Relaxed structures from a DFT study of Si on O's site in ZrO2 (P42/nmc)

They can include metastable forms and reference structures, such as a clean host or a free molecule. Learned potentials proposed many of the starting structures, and made any amorphous part.

A periodic cell (O39SiZr20), relaxed in r2SCAN with forces of up to 0.55 eV/Å left:
60
Lattice="3.6008 7.2017 -5.2272 3.6008 7.2017 5.2272 7.2017 -3.6008 -5.2272" pbc="T T T"
Si 10.44 4.423 -9.618
O 9.974 2.364 -7.901
O 8.166 4.516 -7.568
Zr 10.009 4.515 -6.538
Zr 6.353 4.554 -6.545
O 10.128 6.341 -5.655
O 6.412 2.726 -5.552
O 9.826 2.733 -5.472
O 6.129 6.341 -5.359
O 13.754 10.067 -5.393
O 8.12 7.956 -5.063
O 8.108 0.848 -5.029
O 4.506 4.341 -4.98
O 8.107 4.613 -5.04
O 11.77 8.3 -5.015
Zr 8.11 2.764 -4.025
Zr 11.73 6.434 -4.036
Zr 8.187 9.768 -4.042
Zr 8.004 6.301 -3.88
Zr 4.46 2.6 -3.831
Zr 4.583 5.975 -3.792
Zr 11.871 9.988 -3.774
Zr 8.418 -0.719 -3.717
O 6.409 -0.751 -3.089
O 9.892 6.157 -3.097
O 6.338 2.56 -2.982
O 9.857 2.746 -2.884
O 9.912 9.988 -2.918
O 2.662 2.648 -2.777
O 6.285 6.331 -2.719
O 6.571 10.126 -2.724
O 7.958 4.456 -2.495
O 8.094 8.134 -2.473
O 4.535 0.907 -2.4
O 8.219 0.911 -2.369
O 11.632 8.024 -2.402
O 4.523 4.344 -2.333
O 4.65 8.418 -2.181
O 8.176 12.014 -2.238
Zr 9.832 4.584 -1.592
Zr 2.801 0.83 -1.38
Zr 6.354 0.915 -1.43
Zr 9.873 8.188 -1.373
Zr 6.282 4.491 -1.267
Zr 6.4 11.773 -1.259
Zr 2.655 4.452 -1.208
Zr 6.375 8.104 -1.179
O 9.323 6.401 -0.674
O 5.988 2.643 -0.414
O 6.215 6.28 -0.194
O 6.206 9.96 -0.191
O 2.626 2.506 -0.099
O 7.744 4.322 0.183
O 8.002 8.153 0.246
O 4.328 4.483 0.322
O 4.507 8.096 0.379
Zr 8.207 6.135 1.153
Zr 4.563 6.296 1.396
O 6.438 6.312 2.379
O 4.542 7.973 3.029

A periodic cell (O39SiZr20, charge +4), relaxed in r2SCAN with forces of up to 0.36 eV/Å left:
60
Lattice="3.6008 7.2017 -5.2272 3.6008 7.2017 5.2272 7.2017 -3.6008 -5.2272" pbc="T T T"
O 9.869 3.199 -8.406
O 7.922 4.497 -7.552
Zr 9.915 4.517 -6.511
Zr 6.23 4.56 -6.45
O 9.816 2.653 -5.609
O 10.083 6.392 -5.613
O 6.305 2.713 -5.402
O 6.217 6.433 -5.361
O 8.032 0.869 -4.997
O 4.434 4.486 -4.984
O 8.14 4.587 -4.999
O 8.188 8.178 -5.025
O 11.912 8.254 -5.01
Si 6.493 -2.688 -4.415
Zr 4.518 2.644 -4.015
Zr 7.992 2.731 -4.007
Zr 11.81 6.288 -3.997
Zr 8.065 6.395 -3.957
Zr 4.626 6.293 -3.869
Zr 8.237 -0.871 -3.815
Zr 8.098 9.878 -3.809
Zr 11.511 9.873 -3.762
O 6.261 -1.383 -3.169
O 9.847 2.65 -2.965
O 9.911 6.36 -2.986
O 2.848 2.691 -2.758
O 6.18 2.732 -2.757
O 6.369 6.28 -2.765
O 9.812 9.781 -2.685
O 6.381 9.994 -2.702
O 7.985 4.445 -2.473
O 4.621 0.684 -2.381
O 8.036 0.832 -2.387
O 8.087 8.041 -2.362
O 11.768 8.149 -2.404
O 8.126 11.751 -2.387
O 4.371 4.763 -2.345
O 4.627 8.117 -2.258
Zr 9.889 4.51 -1.852
Zr 2.807 0.893 -1.429
Zr 6.169 4.522 -1.408
Zr 9.934 8.023 -1.286
Zr 6.325 11.715 -1.303
Zr 6.369 1.069 -1.193
Zr 2.635 4.334 -1.176
Zr 6.336 8.028 -1.248
O 10.384 3.103 -0.41
O 10.275 5.956 -0.397
O 6.312 9.839 -0.166
O 2.513 2.51 -0.113
O 6.407 2.842 -0.088
O 6.317 6.184 -0.12
O 4.368 4.39 0.219
O 8.238 7.983 0.229
O 8.434 4.485 0.344
O 4.431 8.039 0.258
Zr 4.458 6.212 1.24
Zr 7.899 6.286 1.417
O 6.193 6.349 2.468
O 4.599 8.22 2.739

A periodic cell (O39SiZr20, charge -1, atomic moments summing to 0.6 μB), relaxed in r2SCAN with forces of up to 0.14 eV/Å left:
60
Lattice="3.6008 7.2017 -5.2272 3.6008 7.2017 5.2272 7.2017 -3.6008 -5.2272" pbc="T T T"
O 9.958 2.436 -7.864
O 8.209 4.531 -7.511
Zr 6.396 4.56 -6.538
Zr 10.018 4.407 -6.427
O 10.156 6.32 -5.77
O 6.377 2.764 -5.524
O 9.823 2.62 -5.4
O 6.214 6.307 -5.383
O 13.575 10.025 -5.446
O 8.187 7.941 -5.09
O 8.055 0.793 -5.035
O 8.164 4.548 -4.973
O 11.697 8.294 -4.991
O 4.408 4.491 -4.891
Si 6.636 -2.453 -4.313
Zr 8.115 2.686 -3.957
Zr 11.718 6.425 -4.044
Zr 8.274 9.761 -4.048
Zr 4.493 2.742 -3.871
Zr 8.002 6.277 -3.883
Zr 8.525 -0.825 -3.784
Zr 4.537 6.348 -3.807
Zr 11.92 10.068 -3.841
O 6.47 -0.949 -3.341
O 9.891 6.122 -3.143
O 6.32 2.49 -3
O 9.978 9.917 -2.892
O 2.71 2.571 -2.843
O 9.874 2.696 -2.845
O 6.326 6.289 -2.708
O 6.634 10.035 -2.719
O 4.6 0.75 -2.464
O 8.171 8.111 -2.538
O 8.221 0.838 -2.389
O 7.946 4.364 -2.405
O 11.679 7.919 -2.378
O 4.509 4.352 -2.288
O 4.639 8.213 -2.162
O 8.193 11.937 -2.212
Zr 9.845 4.577 -1.589
Zr 2.864 0.82 -1.388
Zr 6.384 0.944 -1.408
Zr 2.673 4.436 -1.253
Zr 6.484 8.18 -1.311
Zr 9.929 8.195 -1.348
Zr 6.236 4.604 -1.223
Zr 6.397 11.795 -1.235
O 9.186 6.414 -0.76
O 6.017 2.657 -0.448
O 2.741 2.564 -0.181
O 6.182 6.447 -0.193
O 6.149 9.949 -0.24
O 8.038 8.269 0.179
O 4.434 4.495 0.35
O 7.467 4.44 0.396
O 4.309 8.08 0.471
Zr 8.081 6.311 1.127
Zr 4.544 6.285 1.421
O 6.387 6.306 2.398
O 4.572 7.97 3.103

A periodic cell (O39SiZr20, charge +1, atomic moments summing to 0.7 μB), relaxed in r2SCAN with forces of up to 0.15 eV/Å left:
60
Lattice="3.6008 7.2017 -5.2272 3.6008 7.2017 5.2272 7.2017 -3.6008 -5.2272" pbc="T T T"
O 10 3.23 -8.475
O 8.023 4.323 -7.514
Zr 6.281 4.469 -6.533
Zr 9.945 4.505 -6.513
O 9.817 2.622 -5.741
O 10.145 6.393 -5.676
O 6.467 2.655 -5.478
O 6.26 6.354 -5.42
O 4.603 4.305 -5.062
O 8.168 0.832 -5.003
O 8.233 4.577 -4.979
O 8.247 8.04 -5.018
O 11.861 8.221 -5.003
Si 6.519 -2.599 -4.353
Zr 8.128 2.709 -4.087
Zr 4.595 6.113 -4.096
Zr 11.731 6.32 -4.064
Zr 8.144 9.882 -4.056
Zr 4.515 2.643 -3.812
Zr 8.044 6.282 -3.817
Zr 8.33 -0.828 -3.732
Zr 11.56 9.862 -3.741
O 6.271 -1.384 -3.154
O 9.887 2.673 -3.037
O 9.969 6.278 -2.993
O 2.707 2.594 -2.813
O 6.352 2.742 -2.839
O 6.228 6.3 -2.815
O 9.777 9.796 -2.771
O 6.528 9.936 -2.754
O 4.294 4.68 -2.564
O 4.747 0.661 -2.521
O 8.083 0.803 -2.378
O 7.995 4.55 -2.376
O 8.124 7.912 -2.356
O 11.798 8.154 -2.413
O 8.178 11.796 -2.432
O 4.643 8.325 -2.234
Zr 9.93 4.441 -1.646
Zr 6.058 4.457 -1.452
Zr 2.982 0.89 -1.426
Zr 6.37 8.059 -1.282
Zr 9.956 8.053 -1.308
Zr 6.351 11.635 -1.315
Zr 6.35 1.129 -1.204
Zr 2.71 4.221 -1.191
O 6.757 13.433 -0.512
O 9.936 6.249 -0.349
O 6.369 6.196 -0.191
O 6.271 9.859 -0.186
O 2.504 2.418 -0.055
O 6.502 2.881 -0.061
O 4.402 4.503 0.187
O 8.147 8.139 0.189
O 4.454 8.025 0.29
O 8.484 4.427 0.373
Zr 8.01 6.375 1.204
Zr 4.579 6.282 1.369
O 6.39 6.297 2.41
O 4.642 8.015 2.903

A periodic cell (O39SiZr20, charge +3, atomic moments summing to 0.7 μB), relaxed in r2SCAN with forces of up to 0.48 eV/Å left:
60
Lattice="3.6008 7.2017 -5.2272 3.6008 7.2017 5.2272 7.2017 -3.6008 -5.2272" pbc="T T T"
O 9.793 2.56 -8.047
O 8.019 4.524 -7.572
Zr 9.892 4.509 -6.535
Zr 6.242 4.609 -6.459
O 10.092 6.339 -5.67
O 13.855 10.01 -5.684
O 9.914 2.728 -5.509
O 6.294 2.719 -5.437
O 6.178 6.467 -5.373
O 8.102 0.985 -5.023
O 4.515 4.49 -5.011
O 8.05 4.597 -5.013
O 8.215 8.164 -4.989
O 11.815 8.183 -4.981
Si 6.556 -2.345 -4.388
Zr 4.49 2.727 -3.972
Zr 7.971 2.789 -3.995
Zr 11.753 6.273 -3.969
Zr 4.429 6.391 -3.887
Zr 7.981 6.386 -3.908
Zr 8.152 9.918 -3.881
Zr 8.386 -0.662 -3.843
Zr 11.595 9.836 -3.775
O 6.331 -1.166 -3.176
O 9.856 6.146 -3.073
O 9.833 2.699 -2.991
O 2.764 2.665 -2.821
O 6.233 2.651 -2.79
O 6.271 6.309 -2.763
O 9.856 9.826 -2.734
O 6.443 9.869 -2.735
O 8.113 0.849 -2.359
O 4.449 4.527 -2.438
O 7.953 4.453 -2.449
O 11.623 7.989 -2.395
O 8.115 11.738 -2.428
O 4.581 0.714 -2.338
O 4.538 8.041 -2.274
O 8.13 7.975 -2.334
Zr 9.843 4.426 -1.779
Zr 2.777 0.945 -1.381
Zr 6.158 4.516 -1.402
Zr 2.632 4.519 -1.328
Zr 6.306 8.046 -1.256
Zr 9.887 8.091 -1.257
Zr 6.371 11.719 -1.251
Zr 6.381 1.034 -1.209
O 10.254 6.074 -0.431
O 2.584 2.623 -0.167
O 6.335 9.889 -0.196
O 6.436 2.84 -0.133
O 6.373 6.169 -0.128
O 4.41 4.438 0.167
O 4.603 8.045 0.277
O 8.185 8.035 0.264
O 8.542 4.513 0.379
Zr 4.448 6.233 1.248
Zr 7.876 6.358 1.424
O 6.201 6.326 2.48
O 4.557 8.141 2.843

A periodic cell (O39SiZr20, charge +3, atomic moments summing to 0.7 μB), relaxed in r2SCAN with forces of up to 0.38 eV/Å left:
60
Lattice="3.6008 7.2017 -5.2272 3.6008 7.2017 5.2272 7.2017 -3.6008 -5.2272" pbc="T T T"
O 9.874 3.208 -8.402
O 7.919 4.489 -7.552
Zr 9.914 4.516 -6.511
Zr 6.225 4.577 -6.45
O 9.811 2.648 -5.615
O 10.098 6.399 -5.629
O 6.302 2.72 -5.409
O 6.23 6.428 -5.354
O 8.012 0.872 -4.994
O 4.434 4.482 -4.992
O 8.154 4.589 -5.002
O 8.184 8.156 -5.01
O 11.943 8.253 -5
Si 6.496 -2.687 -4.409
Zr 4.518 2.64 -4.023
Zr 8.003 2.734 -4.016
Zr 11.801 6.287 -4.005
Zr 4.63 6.301 -3.882
Zr 8.042 6.378 -3.934
Zr 8.228 -0.86 -3.8
Zr 8.103 9.876 -3.815
Zr 11.522 9.862 -3.746
O 6.255 -1.387 -3.17
O 9.849 2.653 -2.967
O 9.907 6.36 -2.991
O 2.82 2.69 -2.796
O 6.201 2.727 -2.788
O 6.355 6.29 -2.75
O 9.808 9.774 -2.681
O 6.386 10.006 -2.706
O 7.981 4.454 -2.472
O 4.652 0.66 -2.42
O 8.037 0.841 -2.378
O 4.329 4.796 -2.382
O 8.083 8.043 -2.364
O 11.768 8.142 -2.394
O 8.128 11.751 -2.384
O 4.63 8.137 -2.26
Zr 9.883 4.51 -1.848
Zr 2.86 0.933 -1.428
Zr 6.103 4.475 -1.407
Zr 9.944 8.026 -1.284
Zr 6.317 11.711 -1.302
Zr 6.336 1.094 -1.192
Zr 2.668 4.302 -1.171
Zr 6.34 8.01 -1.246
O 10.386 3.097 -0.414
O 10.27 5.962 -0.4
O 6.317 9.831 -0.177
O 2.484 2.495 -0.079
O 6.31 6.185 -0.116
O 6.435 2.846 -0.05
O 4.378 4.411 0.24
O 8.239 7.984 0.218
O 8.445 4.479 0.345
O 4.427 8.038 0.252
Zr 4.475 6.232 1.261
Zr 7.888 6.276 1.407
O 6.2 6.342 2.485
O 4.594 8.211 2.736

A periodic cell (O39SiZr20, charge +2), relaxed in r2SCAN with forces of up to 0.38 eV/Å left:
60
Lattice="3.6008 7.2017 -5.2272 3.6008 7.2017 5.2272 7.2017 -3.6008 -5.2272" pbc="T T T"
O 9.876 2.212 -8.055
O 8.044 4.522 -7.619
Zr 9.899 4.532 -6.588
Zr 6.262 4.592 -6.469
O 10.095 6.329 -5.726
O 13.586 9.981 -5.584
O 9.917 2.743 -5.525
O 6.293 2.738 -5.435
O 6.18 6.464 -5.373
O 8.048 4.616 -5.059
O 8.143 0.98 -4.98
O 8.249 8.166 -4.977
O 4.507 4.541 -4.95
O 11.752 8.172 -4.946
Si 6.447 -2.326 -4.359
Zr 8.019 2.817 -4.031
Zr 11.738 6.321 -3.969
Zr 4.519 2.768 -3.913
Zr 7.933 6.389 -3.904
Zr 4.352 6.474 -3.9
Zr 11.832 10.002 -3.88
Zr 8.392 -0.716 -3.832
Zr 8.265 9.9 -3.833
O 6.303 -1.073 -3.219
O 9.833 6.072 -3.143
O 9.822 2.71 -2.958
O 2.747 2.595 -2.845
O 6.327 2.566 -2.824
O 6.209 6.343 -2.761
O 6.484 9.83 -2.752
O 9.979 9.851 -2.76
O 7.934 4.488 -2.501
O 8.113 11.731 -2.357
O 4.572 0.745 -2.329
O 8.16 0.758 -2.323
O 4.523 4.298 -2.315
O 11.624 7.815 -2.32
O 8.167 7.966 -2.336
O 4.534 8.127 -2.344
Zr 9.821 4.48 -1.756
Zr 2.755 0.931 -1.384
Zr 6.211 4.529 -1.351
Zr 2.647 4.441 -1.286
Zr 6.313 8.085 -1.261
Zr 9.936 8.12 -1.262
Zr 6.407 1.045 -1.203
Zr 6.36 11.696 -1.23
O 10.204 6.16 -0.45
O 2.546 2.562 -0.167
O 6.322 9.914 -0.197
O 6.464 2.858 -0.148
O 6.316 6.219 -0.135
O 8.428 4.684 0.225
O 8.129 8.093 0.25
O 4.391 4.431 0.262
O 4.604 8.064 0.252
Zr 4.425 6.274 1.25
Zr 7.851 6.453 1.397
O 6.202 6.312 2.474
O 4.525 8.068 2.866

A periodic cell (O39SiZr20, charge +4), relaxed in r2SCAN with forces of up to 0.28 eV/Å left:
60
Lattice="3.6008 7.2017 -5.2272 3.6008 7.2017 5.2272 7.2017 -3.6008 -5.2272" pbc="T T T"
O 9.874 3.208 -8.408
O 7.933 4.505 -7.563
Zr 6.24 4.541 -6.458
Zr 9.912 4.52 -6.505
O 9.819 2.662 -5.621
O 10.046 6.385 -5.605
O 6.306 2.691 -5.408
O 6.207 6.434 -5.373
O 8.053 0.877 -4.985
O 4.466 4.464 -4.979
O 8.113 4.582 -5.006
O 8.188 8.183 -5.028
O 11.873 8.233 -4.996
Si 6.497 -2.653 -4.368
Zr 4.517 2.626 -4.004
Zr 7.989 2.742 -4.007
Zr 11.806 6.28 -3.983
Zr 8.072 6.393 -3.957
Zr 4.617 6.271 -3.894
Zr 8.263 -0.845 -3.798
Zr 8.103 9.884 -3.816
Zr 11.516 9.873 -3.769
O 6.27 -1.363 -3.167
O 9.839 2.667 -2.986
O 9.915 6.335 -2.982
O 2.833 2.682 -2.754
O 6.188 2.732 -2.758
O 6.354 6.29 -2.781
O 9.815 9.803 -2.692
O 6.399 9.971 -2.7
O 7.985 4.461 -2.471
O 4.621 0.694 -2.394
O 8.047 0.825 -2.372
O 4.36 4.757 -2.357
O 8.103 8.028 -2.366
O 11.766 8.158 -2.397
O 8.122 11.762 -2.387
O 4.616 8.143 -2.261
Zr 9.874 4.488 -1.815
Zr 2.809 0.889 -1.425
Zr 6.158 4.535 -1.419
Zr 6.336 8.047 -1.263
Zr 9.937 8.012 -1.285
Zr 6.338 11.738 -1.279
Zr 6.373 1.067 -1.187
Zr 2.633 4.34 -1.17
O 10.345 2.98 -0.444
O 10.266 5.989 -0.395
O 6.316 9.851 -0.159
O 2.516 2.511 -0.108
O 6.417 2.853 -0.096
O 6.324 6.185 -0.13
O 4.37 4.396 0.216
O 8.223 7.986 0.223
O 8.466 4.484 0.329
O 4.448 8.046 0.262
Zr 4.46 6.222 1.25
Zr 7.896 6.292 1.406
O 6.201 6.35 2.458
O 4.585 8.193 2.766

A periodic cell (O39SiZr20, charge +1, atomic moments summing to 0.7 μB), relaxed in r2SCAN with forces of up to 0.47 eV/Å left:
60
Lattice="3.6008 7.2017 -5.2272 3.6008 7.2017 5.2272 7.2017 -3.6008 -5.2272" pbc="T T T"
O 9.918 2.255 -8.048
O 8.059 4.491 -7.616
Zr 9.913 4.541 -6.618
Zr 6.277 4.593 -6.463
O 10.039 6.319 -5.736
O 13.464 9.863 -5.562
O 9.93 2.769 -5.518
O 6.289 2.748 -5.439
O 6.196 6.463 -5.384
O 8.041 4.618 -5.051
O 8.156 1.021 -4.974
O 8.241 8.169 -4.956
O 4.516 4.549 -4.932
O 11.684 8.142 -4.918
Si 6.486 -2.262 -4.48
Zr 8.031 2.841 -4.016
Zr 11.714 6.323 -3.957
Zr 4.351 6.534 -3.972
Zr 8.397 -0.7 -3.853
Zr 4.519 2.773 -3.908
Zr 7.951 6.383 -3.885
Zr 11.871 10.013 -3.913
Zr 8.28 9.918 -3.839
O 6.281 -1.084 -3.242
O 9.84 6.09 -3.133
O 2.728 2.564 -2.874
O 9.821 2.639 -2.94
O 6.34 2.532 -2.842
O 6.193 6.33 -2.773
O 6.495 9.806 -2.776
O 9.992 9.834 -2.78
O 7.931 4.482 -2.48
O 4.538 8.13 -2.352
O 4.56 0.744 -2.31
O 8.138 0.701 -2.284
O 4.521 4.212 -2.262
O 11.659 7.832 -2.304
O 8.164 7.954 -2.316
O 8.128 11.695 -2.337
Zr 9.846 4.443 -1.691
Zr 2.744 0.947 -1.373
Zr 2.66 4.477 -1.275
Zr 6.222 4.551 -1.342
Zr 6.312 8.089 -1.274
Zr 9.949 8.14 -1.27
Zr 6.357 11.664 -1.254
Zr 6.395 1.041 -1.199
O 10.22 6.235 -0.461
O 2.572 2.6 -0.192
O 6.457 2.865 -0.159
O 6.326 9.905 -0.204
O 6.298 6.249 -0.14
O 8.386 4.715 0.237
O 4.585 8.082 0.245
O 4.405 4.461 0.289
O 8.133 8.099 0.259
Zr 4.42 6.306 1.262
Zr 7.858 6.456 1.401
O 6.208 6.287 2.473
O 4.531 8.023 2.859

A periodic cell (O95SiZr48, charge +2), relaxed in r2SCAN:
144
Lattice="0 -7.2017 10.4544 7.2017 -10.8025 0 7.2017 10.8025 0" pbc="T T T"
O 8.112 -6.154 0.224
O 4.407 -2.605 0.247
O 8.182 -2.612 0.244
O 4.476 0.91 0.221
O 8.114 0.921 0.237
O 4.418 4.46 0.242
O 8.14 4.496 0.247
O 4.605 -6.293 0.272
O 11.772 -2.678 0.284
O 12.031 1.078 0.277
O 8.081 8.085 0.286
Si 6.425 -9.551 0.933
Zr 8.331 -7.853 1.303
Zr 11.674 -4.491 1.325
Zr 4.509 -4.404 1.256
Zr 8.077 -4.368 1.284
Zr 11.814 -0.885 1.343
Zr 0.782 -0.765 1.286
Zr 8.121 -0.848 1.345
Zr 4.538 2.706 1.292
Zr 8.029 2.74 1.276
Zr 4.451 -0.854 1.354
Zr 11.434 2.872 1.385
Zr 8.111 6.326 1.352
O 6.29 -8.312 2.073
O 2.776 -4.684 2.321
O 9.817 -4.641 2.331
O 6.285 -0.962 2.326
O 6.29 2.638 2.337
O 6.286 6.23 2.336
O 9.997 -8.136 2.391
O 6.293 -4.575 2.355
O 13.509 -1.412 2.385
O 2.663 -0.953 2.376
O 9.937 -0.959 2.35
O 9.762 2.664 2.416
O 4.496 -2.755 2.849
O 8.115 -9.999 2.913
O 4.517 -6.518 2.925
O 8.058 -6.481 2.896
O 11.624 -2.918 2.922
O 8.086 -2.726 2.861
O 4.503 0.825 2.869
O 8.086 0.793 2.882
O 11.661 0.846 2.877
O 4.503 4.482 2.858
O 8.073 4.471 2.884
O 0.964 -2.992 2.971
Zr 6.293 -9.983 3.91
Zr 9.919 -6.314 3.922
Zr 13.501 -2.79 3.942
Zr 2.705 -2.705 3.926
Zr 6.283 -2.674 3.918
Zr 9.882 -2.712 3.92
Zr 2.704 0.833 3.928
Zr 9.882 0.84 3.943
Zr 6.296 0.886 3.924
Zr 6.28 4.489 3.91
Zr 2.653 -6.303 3.951
Zr 6.293 -6.252 3.97
O 6.293 -8.147 4.845
O 6.308 2.677 4.918
O 6.301 -11.748 4.976
O 9.866 -8.138 4.963
O 13.495 -4.59 4.994
O 2.726 -4.509 4.978
O 6.3 -4.485 4.971
O 9.877 -4.519 4.968
O 2.697 -0.935 4.995
O 6.298 -0.9 4.968
O 9.897 -0.938 4.98
O 9.932 2.663 4.98
O 11.643 -6.333 5.447
O 4.507 -9.951 5.485
O 8.083 -9.943 5.491
O 4.536 -6.305 5.492
O 8.055 -6.307 5.485
O 0.884 -2.727 5.513
O 4.529 -2.697 5.48
O 8.075 -2.702 5.484
O 11.705 -2.723 5.506
O 4.475 0.874 5.475
O 8.122 0.877 5.486
O 8.171 4.477 5.494
Zr 8.088 -11.724 6.545
Zr 4.501 -8.14 6.479
Zr 8.086 -8.141 6.477
Zr 11.621 -8.139 6.479
Zr 0.93 -4.503 6.528
Zr 4.513 -4.495 6.517
Zr 8.074 -4.494 6.517
Zr 11.647 -4.514 6.495
Zr 4.491 -0.916 6.547
Zr 8.099 -0.919 6.543
Zr 11.704 -0.924 6.55
Zr 8.159 2.666 6.506
O 6.298 -8.157 7.519
O 13.477 -4.584 7.524
O 6.283 2.762 7.451
O 6.298 -11.772 7.602
O 9.897 -11.748 7.591
O 2.744 -8.117 7.588
O 9.844 -8.133 7.569
O 2.737 -4.509 7.584
O 6.298 -4.482 7.581
O 9.854 -4.482 7.586
O 9.894 -0.959 7.58
O 6.298 -0.881 7.592
O 11.583 -6.324 8.016
O 8.095 -13.568 8.105
O 4.481 -9.941 8.106
O 8.105 -9.947 8.11
O 0.962 -6.335 8.1
O 4.549 -6.314 8.065
O 8.062 -6.309 8.072
O 11.715 -2.766 8.133
O 4.505 -2.686 8.092
O 8.083 -2.687 8.101
O 4.508 0.936 8.099
O 8.093 0.933 8.1
Zr 13.454 -6.37 8.752
Zr 6.29 -9.85 9.093
Zr 2.793 -6.276 9.069
Zr 9.8 -6.263 9.088
Zr 6.291 -2.692 9.129
Zr 9.886 -2.654 9.117
Zr 2.705 -2.626 9.13
Zr 6.316 -13.471 9.156
Zr 2.659 -9.83 9.19
Zr 9.923 -9.821 9.161
Zr 6.299 -6.298 9.151
Zr 6.303 0.847 9.182
O 6.648 -15.436 10.087
O 13.57 -8.059 10.075
O 6.277 -11.619 10.19
O 9.958 -11.635 10.174
O 6.308 -8.082 10.163
O 2.497 -7.974 10.201
O 10.07 -7.978 10.187
O 2.559 -4.536 10.207
O 6.297 -4.493 10.195
O 9.967 -4.507 10.233
O 6.268 -0.938 10.203
O 9.95 -0.881 10.174

A periodic cell (O95SiZr48, charge +1, atomic moments summing to 0.7 μB), relaxed in r2SCAN with forces of up to 0.11 eV/Å left:
144
Lattice="0 -7.2017 10.4544 7.2017 -10.8025 0 7.2017 10.8025 0" pbc="T T T"
O 8.095 -6.12 0.212
O 4.395 -2.592 0.244
O 8.165 -2.596 0.239
O 4.467 0.927 0.224
O 8.1 0.938 0.243
O 4.418 4.478 0.238
O 8.12 4.521 0.241
O 4.584 -6.269 0.264
O 11.692 -2.685 0.288
O 11.966 1.113 0.28
O 8.086 8.11 0.275
Si 6.454 -9.498 0.808
Zr 4.504 -4.388 1.249
Zr 0.76 -0.708 1.228
Zr 8.325 -7.827 1.299
Zr 11.663 -4.477 1.317
Zr 8.068 -4.351 1.275
Zr 4.438 -0.84 1.348
Zr 8.131 -0.829 1.341
Zr 11.841 -0.847 1.3
Zr 4.524 2.724 1.284
Zr 8.03 2.762 1.266
Zr 8.104 6.351 1.334
Zr 11.439 2.888 1.376
O 6.262 -8.32 2.05
O 2.77 -4.676 2.304
O 9.808 -4.63 2.325
O 6.281 -0.957 2.308
O 9.937 -0.957 2.341
O 6.281 2.644 2.326
O 6.28 6.219 2.312
O 9.993 -8.144 2.392
O 6.283 -4.556 2.351
O 13.515 -1.374 2.381
O 2.643 -0.953 2.359
O 9.766 2.659 2.407
O 4.487 -2.742 2.845
O 8.106 -9.996 2.907
O 4.51 -6.497 2.927
O 8.045 -6.47 2.911
O 11.634 -2.929 2.931
O 8.082 -2.716 2.857
O 4.498 0.818 2.869
O 8.083 0.797 2.882
O 11.668 0.822 2.877
O 4.489 4.481 2.857
O 8.073 4.468 2.875
O 0.952 -3.014 2.976
Zr 6.291 -9.962 3.888
Zr 2.649 -6.287 3.946
Zr 9.91 -6.3 3.924
Zr 13.498 -2.764 3.936
Zr 2.694 -2.684 3.914
Zr 6.279 -2.658 3.906
Zr 9.885 -2.699 3.909
Zr 9.888 0.848 3.932
Zr 2.692 0.854 3.917
Zr 6.29 0.901 3.915
Zr 6.275 4.505 3.893
Zr 6.28 -6.237 3.972
O 6.285 -8.136 4.832
O 6.299 -0.886 4.949
O 6.309 2.695 4.913
O 6.297 -11.727 4.969
O 9.862 -8.121 4.962
O 13.499 -4.575 4.979
O 2.725 -4.495 4.966
O 6.294 -4.467 4.967
O 9.872 -4.508 4.964
O 2.697 -0.918 4.984
O 9.892 -0.927 4.974
O 9.931 2.678 4.969
O 11.654 -6.32 5.446
O 4.494 -9.935 5.484
O 8.09 -9.923 5.485
O 4.535 -6.289 5.498
O 8.047 -6.293 5.494
O 0.886 -2.704 5.504
O 4.523 -2.682 5.473
O 8.073 -2.691 5.477
O 11.704 -2.713 5.505
O 4.479 0.891 5.471
O 8.12 0.889 5.478
O 8.161 4.493 5.481
Zr 8.086 -11.705 6.541
Zr 4.494 -8.127 6.479
Zr 8.097 -8.127 6.482
Zr 11.64 -8.12 6.486
Zr 0.917 -4.485 6.518
Zr 4.507 -4.473 6.513
Zr 8.08 -4.476 6.516
Zr 11.664 -4.504 6.501
Zr 4.485 -0.897 6.534
Zr 8.101 -0.907 6.532
Zr 11.704 -0.913 6.542
Zr 8.149 2.679 6.497
O 6.298 -8.136 7.507
O 13.485 -4.522 7.513
O 6.293 2.698 7.464
O 6.295 -11.742 7.59
O 9.896 -11.745 7.573
O 2.736 -8.121 7.578
O 9.856 -8.139 7.567
O 2.727 -4.487 7.574
O 6.297 -4.479 7.574
O 9.864 -4.461 7.579
O 6.295 -0.9 7.565
O 9.894 -0.95 7.566
O 11.582 -6.318 8.012
O 8.096 -13.53 8.092
O 4.48 -9.924 8.102
O 8.103 -9.93 8.106
O 0.973 -6.325 8.07
O 4.539 -6.302 8.069
O 8.077 -6.297 8.083
O 4.5 -2.685 8.088
O 8.084 -2.681 8.095
O 11.709 -2.732 8.126
O 4.492 0.903 8.092
O 8.1 0.908 8.091
Zr 13.484 -6.363 8.777
Zr 6.315 -13.449 9.147
Zr 6.291 -9.831 9.084
Zr 6.301 -6.28 9.146
Zr 2.78 -6.25 9.07
Zr 9.826 -6.238 9.094
Zr 6.291 -2.678 9.122
Zr 2.697 -2.607 9.12
Zr 9.888 -2.634 9.111
Zr 6.3 0.854 9.148
Zr 2.659 -9.817 9.181
Zr 9.926 -9.805 9.171
O 6.624 -15.358 10.074
O 6.29 -8.067 10.145
O 13.453 -8.14 10.082
O 6.26 -11.594 10.182
O 9.931 -11.631 10.163
O 2.506 -7.961 10.184
O 10.04 -7.963 10.182
O 2.562 -4.504 10.197
O 6.294 -4.476 10.189
O 9.938 -4.473 10.225
O 6.254 -0.919 10.187
O 9.939 -0.864 10.163
